Computed values

Compound	Space group	Case	Functional	Remark	Result	experiment
zinc-blende ZnSe	F-43m	+2% uniaxial strain along [111], other dimensions held	MACE-MPA-0 (machine-learned potential)	-	E(ε) − E(0) 3.103 meV per atom; axial stress under uniaxial loading (tensile positive) 2.062 GPa	-
caesium chromium triiodide (CsCrI3)	P6_3/mmc	-	GGA-PBEsol	-	net spin moment 0.80 Bohr magnetons per atom	-
Co2CuAl	P4/mmm	-	r2SCAN+rVV10	-	net spin moment 0.54 Bohr magnetons per atom	-
TaTiRe2	P2/m	-1% biaxial strain in the (001) plane	r²SCAN	-	DOS near EF (about ±0.2 eV) 0.463 states/eV per atom	-
Mg2SnSiO6	R3	+1.5% biaxial strain in the (0001) plane	PBEsol+D3(BJ)	doubtful	orientationally averaged effective hole mass (harmonic average) 2.262 m₀	-
MgZnO2	R-3m	-3% uniaxial strain along [0001], other dimensions held	DFT-LDA	-	calculated minimum direct band gap 3.217 eV	MgZnO2 (alloy, P63mc): band gap 4.5 eV (film)
CoCuSi2	Pmc2_1	+0.75% biaxial strain in the (001) plane	GGA-PBEsol	-	DOS near EF (about ±0.2 eV) 0.311 states/eV per atom; mean in-plane stress σ∥ (positive = tensile) 1.765 GPa	-
CoFe	R-3m	-1.5% uniaxial strain along [0001]	GGA-PBEsol	doubtful	DOS near EF (about ±0.2 eV) 1.278 states/eV per atom; near-EF spin polarization -37.40 %	-
SnGeSiN4	Pm	-2% biaxial strain in the (001) plane	PET-OMAD-S (machine-learned potential)	-	E(ε) − E(0) 9.417 meV per atom; mean in-plane stress σ∥ (positive = tensile) -5.889 GPa	-
CoAg2Al2	R-3m	no spin	DFT-LDA	-	DOS near EF (about ±0.4 eV) 0.582 states/eV per atom	-
TiMoIrAg	Pmm2	-	rSCAN	doubtful: it includes the strain energy of another functional's geometry	ΔEf -0.04 eV/atom	-
KLaHf2O6	Amm2	-	mBJ	-	calculated band gap 3.72 eV	-
Sn3Ge3N8	R-3m	-	GGA-PBEsol	doubtful: it includes the strain energy of another functional's geometry	ΔEf -0.02 eV/atom	-
CoPdSi2	P4mm	-	GGA-PBEsol	-	⟨vF⟩ 3.570 10⁵ m/s	-
Al2AsSb	P3m1	-	PBE+D4	without LO-TO splitting	highest-frequency Γ mode without LO–TO splitting 360 cm-1	-
CoNiSn2	Pnnm	-	PET-OMat-S (machine-learned potential)	-	lowest optical-branch frequency at the BZ center (negative for an imaginary mode) 61.42 cm-1	-